{"formula": "rock-salt NaBr", "sg": "Fm-3m", "experiment": "volume 26.65 Å³/atom (305 K, diffraction)", "xc": "r2SCAN", "atomic volume [Å³/atom]": 26.3}
{"formula": "TeBiI", "sg": "P3m1", "xc": "LDA", "atomic volume [Å³/atom]": 36.2}
{"formula": "In3Ru6TaZr2", "sg": "Cmmm", "xc": "PBEsol", "atomic volume [Å³/atom]": 16.3}
{"formula": "IrTi2B2", "sg": "P4/mbm", "xc": "r2SCAN", "atomic volume [Å³/atom]": 11.1}
{"formula": "V2Ru", "sg": "P-3m1", "xc": "r2SCAN+rVV10", "atomic volume [Å³/atom]": 13.1}
{"formula": "PtCaSiGe2", "sg": "I4mm", "xc": "HSE06", "atomic volume [Å³/atom]": 19.0}
{"formula": "ordered Al0.5Ga0.5AsO4", "sg": "I-4m2", "xc": "r2SCAN", "atomic volume [Å³/atom]": 10.1}
{"formula": "HfAl2N2", "sg": "C2/m", "xc": "r2SCAN+D3(BJ)", "atomic volume [Å³/atom]": 11.2}
{"formula": "LiCdCl3", "sg": "Pm-3m", "xc": "r2SCAN", "atomic volume [Å³/atom]": 27.4}
{"formula": "AlAgSiO4", "sg": "I-4", "xc": "r2SCAN", "atomic volume [Å³/atom]": 13.4}
{"formula": "AlGa4InSb6", "sg": "P3m1", "case": "-3% uniaxial strain parallel to [11-20]", "xc": "SOGGA", "atomic volume [Å³/atom]": 28.9}
{"formula": "Li2BiSbSe4", "sg": "P2/m", "xc": "PBEsol", "atomic volume [Å³/atom]": 22.9}
{"formula": "TiNbNi", "sg": "Fmmm", "xc": "SevenNet-l3i5 (machine-learned potential)", "atomic volume [Å³/atom]": 15.2}
{"formula": "CuNiY", "sg": "P-6m2", "xc": "PBEsol", "atomic volume [Å³/atom]": 17.1}
{"formula": "AlNbSc2C", "sg": "P4/mmm", "xc": "MACE-MPA-0 (machine-learned potential)", "atomic volume [Å³/atom]": 17.2}
{"formula": "YSrSi", "sg": "I4/mmm", "xc": "PBEsol", "atomic volume [Å³/atom]": 28.9}
{"formula": "Li2RbSbBr6", "sg": "R-3", "case": "(0001)-plane biaxial strain: -1.6%", "xc": "mBEEF", "atomic volume [Å³/atom]": 34.3}
{"formula": "CsAgPtF6", "sg": "P312", "xc": "LDA", "atomic volume [Å³/atom]": 19.2}
{"formula": "RuScLa", "sg": "P4/nmm", "xc": "MS-B86bl", "atomic volume [Å³/atom]": 23.6}
{"formula": "WPtBaO6", "sg": "P312", "xc": "LDA+U", "atomic volume [Å³/atom]": 14.8}
{"formula": "ordered Ba0.5Sr0.5GaAl", "sg": "P4mm", "xc": "HSE12", "atomic volume [Å³/atom]": 26.6}
{"formula": "InFe", "sg": "Pm-3m", "xc": "PBEsol", "atomic volume [Å³/atom]": 15.4}
{"formula": "Zn3Cd4S5Te2", "sg": "R3m", "xc": "HSE06", "atomic volume [Å³/atom]": 25.5}
{"formula": "GaSb4As5", "sg": "Cm", "xc": "PBEsol", "atomic volume [Å³/atom]": 31.7}
{"formula": "ordered Ge0.75Sn0.25", "sg": "C2/m", "xc": "PBEsol", "atomic volume [Å³/atom]": 25.7}
{"formula": "Ti3Sn", "sg": "Cmcm", "xc": "BEEF-vdW", "atomic volume [Å³/atom]": 18.0}
{"formula": "ordered In0.25Ga0.75P0.75Sb0.25", "sg": "P3m1", "xc": "PET-OMat-S (machine-learned potential)", "atomic volume [Å³/atom]": 24.4}
{"formula": "PbSnGe2", "sg": "P3m1", "xc": "HISS", "atomic volume [Å³/atom]": 29.4}
{"formula": "Al5Ni", "sg": "C2/m", "xc": "PET-OMAD-S (machine-learned potential)", "atomic volume [Å³/atom]": 14.5}
{"formula": "Mo2AlKO8", "sg": "P-3m1", "xc": "mBEEF", "atomic volume [Å³/atom]": 16.0}
{"formula": "Cu4ZnRh", "sg": "F-43m", "xc": "LAK", "atomic volume [Å³/atom]": 13.2}
{"formula": "ordered Sc0.25In0.25Al0.5N", "sg": "P2/m", "case": "at 6 GPa", "xc": "PBEsol", "atomic volume [Å³/atom]": 9.8}